DFT results

r²SCAN predicts that Ba4N2HBr (#166) has a calculated energy gap of 1.35 eV.

r2SCAN+rVV10 predicts that KMgPO4·H2O (#7) has a calculated energy gap of 5.92 eV.

HSE06 predicts that Tl2BiSbTe4 (#10) has a calculated energy gap of 0.46 eV.

HSE06 gives rock-salt LiCl (Fm-3m) a calculated energy gap of 7.90 eV. Experiment gives it a band gap of 9.4 eV.

HSE06 gives chalcopyrite ZnSiAs2 (#122) a calculated energy gap of 1.79 eV. Experimentally, it has a band gap of 1.7 eV (chalcopyrite, 300 K, direct).

G0W0 with spin-orbit coupling predicts that CaLa2Se4 (#122) has a calculated energy gap of 3.02 eV.

r²SCAN gives LiCaBi (F-43m) a calculated energy gap of 1.78 eV.

HSE06 predicts that ZnInAlO4 (#63) has a calculated energy gap of 3.34 eV.

HSE06 predicts that CaSc2O4 (Pnma) has a calculated energy gap of 5.22 eV.

r2SCAN+rVV10 gives YSc2N3 (#164) a calculated energy gap of 0.32 eV.

HSE06 predicts that K2PtTe2 (#71) has a calculated energy gap of 1.53 eV.

r²SCAN gives Pr2Co3RuSi4 (#115) (remark: 4f levels left out) a calculated energy gap of 0.00 eV.

r²SCAN gives Cs2AgF4 (#64) a calculated energy gap of 0.78 eV. In experiments on Cs2AgF4 (phase not stated), the optical gap is 2.2 eV (optical absorption).

r²SCAN gives Mg3HfNi8 (#160) a calculated energy gap of 0.00 eV.

r²SCAN predicts that CaSc2H7 (#139) has a calculated energy gap of 0.00 eV.

HSE06 gives K2Sn2O3 (#199) a calculated energy gap of 1.75 eV.

HSE06 predicts that triclinic Na4P4O12·4H2O has a calculated energy gap of 7.22 eV.

r2SCANh gives rhombohedral CuScO2 a calculated energy gap of 3.28 eV. Measurements on it find an optical gap of 3.88 eV (3-layer polytype, powder, UV-vis absorption spectra).

HSE06 predicts that LiAlGeS4 (#82) has a calculated energy gap of 3.89 eV.

HSE06 predicts that CdZnMnTe3 (#44) has a calculated energy gap of 2.23 eV.

r²SCAN predicts that Mg2ZnN2 (I4/mmm) has a calculated energy gap of 0.74 eV.

HSE06 predicts that Cs2SnI6 (Fm-3m) has a calculated energy gap of 0.77 eV.

r2SCAN+rVV10 gives orthorhombic BaBr2 (#62) a calculated energy gap of 4.66 eV.

GW (G₀W₀@r2SCAN) gives cubic Sc2O3 a calculated energy gap of 6.48 eV. Experimentally, it has a band gap of 6.3 eV (bixbyite).